Simulation summary

orthorhombic Cd1 S1 Se1 Zn1 [Pmc21]
functional: PBEsol
calculated band gap: 1.0 eV
experiment: Cd0.5Zn0.5S0.5Se0.5 (wurtzite, P63mc): band gap 2.43 eV (film, 300 K, optical transmission)

tetragonal Ga1 In1 Se4 Tl2 [I-42m]
functional: PBE
lattice constant a: 8.248 Å
lattice constant c: 6.764 Å
density: 6.563 g/cm³
mean distance to the nearest neighbour: 2.722 Å
shortest distance from Se to its first shell of neighbours: 2.474 Å
longest distance from Se to its first shell of neighbours: 2.645 Å